Calculated properties

At the r2SCAN+rVV10 level, TlGaSn2Te6 (P1) shows a heat of formation of -0.25 eV per atom.
According to DFT-r2SCAN, H$_{6}$K$_{2}$Na$_{2}$Pt (R-3m) has a heat of formation of -0.34 eV per atom.
At the DFT-r2SCAN level, KNbTe2 (P63/mmc) shows a heat of formation of -0.79 eV per atom.
At the DFT-r2SCAN level, MgSiF$_{6}$ (magnesium fluorosilicate) (Fm-3m) shows a heat of formation of -3.60 eV per atom.
According to r2SCAN+rVV10, stannite-type CdCu$_{2}$SiTe$_{4}$ has a heat of formation of -0.20 eV per atom.
At the vdW-DF-cx level, ClOTm (R-3m) shows a heat of formation of -3.33 eV per atom. In the lab, it shows a formation enthalpy of -990 kJ/mol (powder, average of published experimental values).
At the DFT-PBEsol level, Ba5Zn3Al2Bi (P-6m2) shows a heat of formation of -0.40 eV per atom.
At the DFT-r2SCAN level, BaHO$_{3}$Sc (Pmc2$_{1}$) shows a heat of formation of -2.84 eV per atom.
According to DFT-PBEsol, Ca$_{2}$Pd (Pnma) has a heat of formation of -0.50 eV per atom.
According to DFT-r2SCAN, Rb2UZrO6 (P4/mmm) has a heat of formation of -3.04 eV per atom.
According to r2SCAN+D4, Mo$_{2}$Se$_{6}$W (P3m1) has a heat of formation of -0.71 eV per atom.
At the DFT-r2SCAN level, AlCNSi (P3m1) shows a heat of formation of -0.93 eV per atom.
At the r2SCAN+rVV10 level, GePtSe (P2$_{1}$3) shows a heat of formation of -0.60 eV per atom.
At the DFT-r2SCAN level, 2H-LiS$_{2}$Ta (P6$_{3}$/mmc) shows a heat of formation of -1.45 eV per atom.
At the r2SCAN+rVV10 level, LaTe$_{3}$Tl$_{2}$ (P-3m1) shows a heat of formation of -0.90 eV per atom.
According to DFT-r2SCAN, GeLi$_{4}$Si (R3m) has a heat of formation of -0.29 eV per atom.
According to r2SCAN+rVV10, AuKTe (Cmcm) has a heat of formation of -0.69 eV per atom.
At the DFT-r2SCAN level, B$_{4}$CuNb$_{3}$ (Pmmm) shows a heat of formation of -0.66 eV per atom.
According to DFT-r2SCAN, BaFe$_{2}$Se$_{4}$ (I4/m) has a heat of formation of -1.02 eV per atom.
At the r2SCAN+rVV10 level, D4-ordered silver antimony telluride shows a heat of formation of -0.10 eV per atom. As measured, AgSbTe2 (Fm-3m) has a formation enthalpy of -44.5 kJ/mol (298 K, EMF).
According to DFT-r2SCAN, SrPt2Si2 (I4/mmm) has a heat of formation of -0.91 eV per atom.
According to r2SCAN+rVV10, Li6Zn5Si2 (R3m) has a heat of formation of -0.25 eV per atom.
At the DFT-r2SCAN level, AgGaSe$_{4}$Si (P222$_{1}$) shows a heat of formation of -0.53 eV per atom.
At the DFT-r2SCAN level, Pd$_{2}$TlZr (Fm-3m) shows a heat of formation of -0.52 eV per atom.